Computed values

Q: What does DFT (PBEsol) give for TiTa₂Mo (Fm-3m, #225)?
A: The lowest optical phonon frequency at Γ (imaginary shown as negative) is 116.7 cm^-1.

Q: What does r2SCAN meta-GGA give for RbCoBiCl6 (P312) (spins alternating (10-11) planes)?
A: The largest on-site spin moment is 2.643 Bohr magnetons and the total energy with respect to the ferromagnetically initialised solution is -415.9 meV per Co atom.

Task: estimate the HSE06+D3(BJ) result for N₂S₃O (Cc, #9).
Answer: calculated lowest direct band-gap energy E_dir 3.196 eV

Q: What does PET-OMat-S (machine-learned potential) give for EuHg (Pm-3m, #221) (started as CsCl type)?
A: The cell volume per atom is 29.6 Å³/atom.
Measurements on it find a volume of 29.21 Å³/atom (diffraction).

Task: estimate the TM result for Ba4Rh2AuZn (P-6m2) (remark: doubtful: it includes the strain energy of another functional's geometry).
Answer: E_form -0.23 eV/atom

Task: estimate the AM05 result for Mg2SbN3 (C2/c).
Answer: calculated lowest direct band-gap energy E_dir 1.446 eV

Q: What does HSE06 hybrid DFT give for Ir3WO8 (Immm)?
A: The cell volume per atom is 10.8 Å³/atom.

Task: estimate the PET-MAD-S 1.6+D3(BJ) (machine-learned potential) result for C₄Br₄S₃ (P-1, #2).
Answer: lowest optical phonon frequency at Γ (imaginary shown as negative) 25.28 cm^-1

Q: What does SevenNet-0 (machine-learned potential) give for Sc₃Cu₄ (I4/mmm, #139)?
A: The E_form is -0.23 eV/atom.

Task: estimate the DFT (PBEsol) result for tetragonal LaPt₂Ge₂.
Answer: theoretical density 11.75 g/cm^3, mean nearest-neighbor separation 2.650 Å, a-axis length 4.381 Å, c-axis lattice parameter 9.934 Å and average La-site bond length (16 nearest neighbors) 3.323 Å

Task: estimate the DFT-LDA result for HfZrTiS₆ (Cm, #8) (remark: doubtful: it includes the strain energy of another functional's geometry).
Answer: E_form -1.68 eV/atom

Task: estimate the HSE06 hybrid DFT result for Mn4Ir3PtSn4 (P-43m) (spins parallel).
Answer: total magnetic moment per atom 1.36 μB/atom

Task: estimate the rVV10 result for C₁₄H₁₀P₄ (P-1, #2).
Answer: E_form 0.03 eV/atom

Q: What does r2SCAN meta-GGA give for UMn₂ (Cmcm, #63)?
A: The theoretical density is 13.84 g/cm^3, the mean nearest-neighbor separation is 2.388 Å, the a-axis length is 4.974 Å, the b lattice parameter is 7.559 Å, the c-axis lattice parameter is 8.882 Å and the average distance from the Mn site to its first coordination shell is 2.618 Å.
Experiment gives UMn2 (C15, Fd-3m) a density of 12.57 g/cm³.

Q: What does DFT-LDA give for Pb₅Se₂I₆ (C2/m, #12)?
A: The calculated lowest direct band-gap energy E_dir is 1.534 eV.

Task: estimate the DFT-LDA result for Sr2In6Ga (P-3m1) (remark: doubtful).
Answer: near-Fermi-level density of states (DOS, window half-width ≈ 0.2 eV) 0.380 states/eV per atom